Compound & Symmetry & Case & Functional & Remark & Result & experiment \\
\hline
trigonal Cd6SSe3Te2 & No. 156 & - & HSEsol & - & calculated minimum direct energy gap 0.801 eV & - \\
orthorhombic Nb3WO8 & No. 65 & +2% biaxial strain in the (010) plane, other dimensions held & DFT (LDA) & - & D(E) averaged from about 0.4 eV below to about 0.4 eV above EF 0.492 states/eV per atom & - \\
InAl2P2As & P3m1 & +3.38% shear strain between [1-100] and [11-20] & DFT-PBE & without LO-TO splitting & ω_max(Γ) 410 cm-1 & - \\
osbornite (TiN) & - & +4.5% shear strain between [001] and [110] & GFN1-xTB (tight binding) & without LO-TO splitting & ω_max(Γ) 287 cm-1 & - \\
monoclinic Bi4Te3SSe2 & No. 6 & -3% uniaxial strain along [001] & revPBE & - & calculated minimum direct energy gap 0.553 eV & - \\
tetragonal Fe2IrPd & No. 123 & -1.6% biaxial strain in the (001) plane & DFT-PBE & - & atomic volume 13.4 A^3/atom & - \\
CdZnSSe & Pmc21 & +1.2% uniaxial strain along [010] & PBE0@PBE & - & calculated energy gap 2.71 eV & Cd0.5Zn0.5S0.5Se0.5 (wurtzite, P63mc): band gap = 2.45 eV (film, 300 K, optical transmission) \\
trigonal MgZn3O4 & No. 156 & +2.4% biaxial strain in the (11-20) plane & DFT-PBEsol & without LO-TO splitting & ω_max(Γ) 570 cm-1 & - \\